Formula  Space group  System  Theory  Remark  Result  experiment
AlGaNP  R3m  -  PET-MAD-S 1.6 (machine-learned potential)  -  lowest q = 0 optical phonon frequency ν_opt (minus sign if imaginary) 98.80 cm⁻¹  -
β-Si3N4  P63/m  (0001) surface, 7.3 Å film  DFT-r2SCAN  -  VBM depth below vacuum 6.01 eV  -
Bi₂Te₃  R3̄m  two-dimensional (2D) nanosheet, 2 ML  PET-OMAD-S+D3(BJ) (machine-learned potential)  -  cleaving energy 0.71 J/m2  -
FeCo2Pt  C2/m  (010) surface, 3.9 Å film  DFT (LDA)  -  work function 5.07 eV  -
ZrSnS₄  P2/m  -  PBE+D3(BJ)  -  V/N 22.3 Å3/atom  -
InAlGaScO₆  R3  magnesium-for-scandium substitution, 1/4 substitution  DFT-r2SCAN  -  cell parameter a 5.149 Å; lattice constant c 13.54 Å; ⟨d_NN⟩ (dopant site, 6-fold coordination) 2.116 Å; change in average atomic volume -0.401 %  -
Si₃GeSn₂  Imm2  (100) surface, H-passivated thin film, t = 4.1 Å  DFT-PBEsol  -  E_surf with the bulk solid and H₂ molecules as reference states 0.213 J/m2  -
BeGeAs₂  R3m  tellurium-for-arsenic substitution (next to 1 Be and 3 Ge), 1/14 substitution  DFT (LDA)  -  density of states within about 0.4 eV of the Fermi energy 0.123 states/eV per atom  -
CrI2  Cmc21  sheet, 1 layer  PET-OMat-S+D3(BJ) (machine-learned potential)  -  formation energy -0.53 eV per atom  -
ZnHg₄Se₅  R3m  gallium-for-mercury substitution (site 1 of 4), 8.33% Ga-doped  DFT-PBEsol  -  cell parameter a 4.255 Å; lattice constant c 52.49 Å; ⟨d_NN⟩ (dopant site, 4-fold coordination) 2.458 Å; change in average atomic volume -0.695 %  -
MnP-type PtGe  Pnma  -  DFT (LDA)  doubtful: it includes the strain energy of another functional's geometry  formation energy -0.50 eV per atom  formation enthalpy -90.79 kJ/mol (direct synthesis calorimetry)
ZnHgSSe  R3m  -  DFT-HSE06  -  calculated minimum direct band gap 1.119 eV  -
rock-salt SrTe  -  (110) surface, 9.5 Å thick film  RPBE  -  EA 2.32 eV  SrTe (Fm-3m): electron affinity 2.4 eV (temperature dependence of conductivity and thermionic emission)
In2AlGaSSe3  P3m1  -  r²SCAN+D3(BJ)  -  calculated energy band gap 1.39 eV  -
HfO₂  Pbca  (001) surface, 10.1 Å thick film  HSE06@PBE  -  calculated energy band gap 5.00 eV  bulk HfO2 (monoclinic, P21/c): band gap 5.7 eV
B-Ta₂O₅  -  -  DFT-PBEsol  -  V/N 12.0 Å3/atom  Ta2O5 (Pmmm): volume 12.73 Å³/atom (diffraction)
SnZnSb₂  I4̄2d  (110) surface, 4.4 Å thick film  DFT-PBEsol  -  surface energy 0.47 J/m2  -
BiAs  R3m  (11-20) surface, 16.7 Å film  DFT-HSE06  doubtful: the k-points may have missed a band edge, or a crossing of bands  VBM depth below vacuum 4.83 eV  -
CsBSe₃  P2₁/c  (001) surface, 12.2 Å thick film  HSE06@PBE  -  calculated energy band gap 2.54 eV  -
Ti2MoAl  Fm-3m  (110) surface, 4.4 Å film  DFT-PBEsol  -  nearest-neighbor distance averaged over all atoms 2.573 Å; vertical distance between the film's topmost and bottommost nuclei 2.293 Å; minimum distance between any two atoms 2.538 Å  -
3R-MoS₂  -  -  GLLB-SC  -  calculated energy band gap 1.20 eV  -
Cd4TeS3  P-43m  -  Stillinger-Weber (force field)  -  V/N 27.0 Å3/atom  -
Ga₂InScO₆  R3  -  DFT-r2SCAN  -  m_e* 0.31 mₑ  -
In2S3  R-3c  -  RPBE  -  calculated energy band gap 0.71 eV  In2S3 (β, I41/amd): band gap 2.0 eV